DFT results

- HfBi (space group #129): r2SCAN meta-GGA theoretical density 11.35 g/cm³, energy relative to competing phases 97 meV per atom, energy of cohesion 4.47 eV atom⁻¹, density of states at the Fermi level 0.47 per eV per atom
- Li<sub>3</sub>PSe<sub>4</sub> (230) surface (space group #31): r2SCAN meta-GGA E<sub>surf</sub> 0.24 J/m2
- GeNbO<sub>3</sub>F (space group #14): r2SCAN+rVV10 magnetization M 0.00 μ_B/atom
- Th<sub>2</sub>N<sub>3</sub>H<sub>2</sub> (space group #166): r2SCAN+D4 mean atomic volume 14.1 A^3/atom
- Nd(OH)<sub>3</sub> (space group #176): HSE06 hybrid DFT (remark: 4f levels left out) calculated direct band gap 5.43 eV
- CuIn<sub>2</sub>AsTe<sub>2</sub> (001) surface (space group #119): r2SCAN+rVV10 valence band maximum below the vacuum level 4.89 eV
- Be2ZnH6 (space group Ibam): r2SCAN meta-GGA self-trapping energy for holes 0.62 eV, self-trapped hole (STH) level above E<sub>v</sub> 3.43 eV
- HfZr<sub>3</sub>Pd<sub>2</sub> (space group #99): r2SCAN meta-GGA magnetization M 0.00 μ_B/atom
- LiZrPtIn (space group #216): HSE06 hybrid DFT calculated direct band gap 2.11 eV, calculated E<sub>g</sub> (with SOC) 1.46 eV
- La<sub>2</sub>Pt<sub>5</sub>B<sub>2</sub> (space group #123): DFT-LDA theoretical density 14.54 g/cm³, energy relative to competing phases 183 meV per atom, density of states at the Fermi level 0.35 per eV per atom
- Li<sub>15</sub>Au<sub>17</sub> (space group #225): r2SCAN meta-GGA mean atomic volume 15.1 A^3/atom
- Ca<sub>5</sub>Te<sub>3</sub> (space group #139): r2SCAN+rVV10 formation energy per atom -1.35 eV atom⁻¹
- Zr2TiGe6 (space group Cmcm), (010) surface, slab: large: learned potential, on a structure that it relaxed and DFT didn't MLIP adsorption energy of H (MLIP-relaxed structure, no DFT relaxation) 0.11 eV, MLIP adsorption energy of OH at the MLIP-relaxed geometry, without DFT relaxation -0.17 eV, adsorption energy difference (H minus OH) from a machine-learning interatomic potential at its own optimized geometry without DFT reoptimization 0.28 eV
- SrLaTaO<sub>4</sub>F<sub>2</sub> (space group #2): HSE06 hybrid DFT calculated E<sub>gap</sub> 5.90 eV
- SrPd<sub>5</sub> (space group #191): r2SCAN meta-GGA theoretical density 9.24 g/cm³, energy relative to competing phases -12 meV per atom, energy of cohesion 4.10 eV atom⁻¹, density of states at the Fermi level 0.87 per eV per atom; vs measured: density = 9.266 g/cm³ (Cu5Ca type)
- NaTaO<sub>2</sub> (space group #194): HSE06 hybrid DFT calculated E<sub>gap</sub> 2.35 eV
- Ta<sub>3</sub>C<sub>2</sub> (space group #160): r2SCAN meta-GGA G-modulus 142 GPa, Young's modulus of elasticity 365 GPa
- schmitterite (UTeO<sub>5</sub>): r2SCAN+D4 mean atomic volume 15.1 A^3/atom; vs measured: volume = 15.30 Å³/atom (diffraction)
- LiMgGeO<sub>2</sub>(BO<sub>3</sub>) (space group #55): r2SCAN+rVV10 magnetization M 0.00 μ_B/atom
- SrGa<sub>2</sub>Te<sub>4</sub> (space group #97): HSE06 hybrid DFT calculated E<sub>gap</sub> 0.92 eV; vs measured: SrGa2Te4 (I4/mcm): band gap = 0.93 eV (powder, 295 K, diffuse reflectance)
- Cs<sub>3</sub>TaO<sub>3</sub>(O<sub>2</sub>) (space group #8): r2SCAN meta-GGA theoretical density 5.21 g/cm³, energy relative to competing phases 68 meV per atom, energy of cohesion 4.81 eV atom⁻¹
- Mg2RuZn3 (space group R-3m): r2SCAN meta-GGA G-modulus 49 GPa, Young's modulus of elasticity 127 GPa
- Mg<sub>2</sub>Ni<sub>3</sub>O<sub>6</sub> (space group #12): r2SCAN meta-GGA bulk elastic modulus 155 GPa
- In<sub>2</sub>IrO<sub>6</sub> (space group #136): r2SCAN+rVV10 theoretical density 7.85 g/cm³, energy relative to competing phases 65 meV per atom, energy of cohesion 4.66 eV atom⁻¹